| Formula | Space group | Case | Functional | Remark | Result | observed |
|---|---|---|---|---|---|---|
| ZnSnO2 | P4mm | on the lattice of CdSnO2 | PBE+D3(BJ) | - | direction-averaged hole mass m_h (harmonic mean) 1.182 m_0 | - |
| KClF4 | I4/mcm, No. 140 | - | PET-MAD-S 1.6 (machine-learned potential) | - | frequency of the lowest Γ-point optical mode (negative values denote imaginary frequencies) 40.18 cm-1 | - |
| NdGeSi | Imma | -4.5% biaxial strain in the (001) plane | PET-OMat-S (machine-learned potential) | doubtful: it relaxed to a cell whose proportions differ from the given one's by over 8% | E_strain 30.01 meV/atom; average in-plane stress (tensile positive) -5.698 GPa | - |
| BAl2AsSb2 | Cm, No. 8 | - | GGA-PBEsol | - | frequency of the lowest Γ-point optical mode (negative values denote imaginary frequencies) 67.07 cm-1 | - |
| wurtzite AlSb | - | under biaxial strain of +0.5% in the (11-20) plane | WC | - | calculated E_gap 1.01 eV | unstrained AlSb (phase not stated): band gap 1.65 eV (77 K, indirect) |
| CuAgLa2Si2 | P-6m2, No. 187 | ε = +1.6% along [0001], all other strain components zero | GGA-PBEsol | - | density of states within about 0.2 eV of the Fermi energy 0.684 states/eV per atom; E_strain 1.883 meV/atom; σ (uniaxial, tension positive) 1.701 GPa | - |
| Sn3N4 | I-43d, No. 220 | - | GGA-PBEsol | - | arithmetic mean of the Voigt and Reuss shear moduli 39.49 GPa; Young's modulus (Voigt–Reuss–Hill average) 101.0 GPa; single-crystal elastic constant C11 97.01 GPa; single-crystal elastic constant C12 65.71 GPa; single-crystal elastic constant C44 72.03 GPa | Sn3N4 (γ, spinel, Fd-3m): shear modulus 64 GPa (nanoindentation) |
| Li2AuTl | F-43m | - | SCAN | - | mean atomic volume 17.2 A^3/atom | volume 17.56 Å³/atom (diffraction) |
| alpha-SnO | - | under biaxial strain of +2.4% in the (001) plane | r2SCAN+D3(BJ) | - | calculated E_gap 0.47 eV | unstrained SnO (P4/nmm): band gap 0.7 eV (indirect, approximate) |
| Pb2SeS | P4/mmm, No. 123 | - | GGA-PBE | - | ΔH_f -0.54 eV/atom | - |
| B2 CuZr | - | under biaxial strain of +0.75% in the (001) plane | DFT-LDA | - | density of states within about 0.2 eV of the Fermi energy 1.284 states/eV per atom; avg. Fermi velocity v_F 3.222 10⁵ m/s; E_strain 0.093 meV/atom; average in-plane stress (tensile positive) 0.307 GPa | - |
| AlB7N8 | Cm, No. 8 | under biaxial strain of +2% in the (001) plane | GGA-PBE | - | E_strain 12.77 meV/atom; average in-plane stress (tensile positive) 15.58 GPa | - |